Within PBEsol, In2Ga3ScN6 (P3m1, no. 156) (on the lattice of In2Ga3AlN6) is found to have a calculated smallest direct gap of 0.780 eV. Within HSE06+D3(BJ), Y2Sc3AlN6 (C2/m) (at 10 GPa) is found to have a calculated smallest direct gap of 2.064 eV. GaAl5N6 (R3) (on the lattice of InAl5N6) was studied in HSE06, where its calculated smallest direct gap equals 4.619 eV. Within HSE06, WMoTe4 (P-6m2, no. 187) is found to have a calculated smallest direct gap of 1.391 eV. Within HSE03, InAlN2 (P3m1) is found to have a calculated smallest direct gap of 1.966 eV. In the lab, Al0.5In0.5N (alloy, wurtzite, P63mc) shows an optical gap of 2.56 eV (film, sputtered on sapphire, degenerate n-type 10^20-10^21 cm-3, Burstein-Moss shifted). Within HSE06@PBE, a sheet of SnS is found to have a calculated smallest direct gap of 1.905 eV. Within r²SCAN, TaNbO5 (Pm, no. 6) is found to have a calculated smallest direct gap of 2.883 eV. Within HSE06@PBE, a sheet of SnGeSeTe (+3% uniaxial strain along a shortest lattice vector, other dimensions held) is found to have a calculated smallest direct gap of 1.213 eV. Within revPBE, ZrTi3O8 (C222, no. 21) (+3% uniaxial strain along [001], other dimensions held) is found to have a calculated smallest direct gap of 2.228 eV. A sheet of Mo2S3Se was studied in LDA, where its calculated smallest direct gap equals 1.607 eV. BiScO3 (Pm-3m, no. 221) was studied in LAK, where its calculated smallest direct gap equals 1.429 eV. InGaAl2O6 (Cm, no. 8) (+3% biaxial strain in the (010) plane) was studied in HSE06@PBE, where its calculated smallest direct gap equals 4.326 eV. Within GW (G₀W₀@PBE), Zn2SeTe (P3m1, no. 156) is found to have a calculated smallest direct gap of 1.212 eV. In the lab, ZnSe0.5Te0.5 (alloy, F-43m) shows a band gap of 2.3 eV. Within HSE06@PBE, a sheet of In2SeS is found to have a calculated smallest direct gap of 2.549 eV. Within HSE06, cotunnite-type PbBr2 is found to have a calculated smallest direct gap of 4.194 eV. Measurements on PbBr2 (Pnma) find a band gap of 4.1 eV (8 K, two-photon excitation spectroscopy). A sheet of GeSe (+3% uniaxial strain along a shortest lattice vector) was studied in HSE06@PBE (remark: doubtful: the k-points may have missed a band edge, or a crossing of bands), where its calculated smallest direct gap equals 1.367 eV.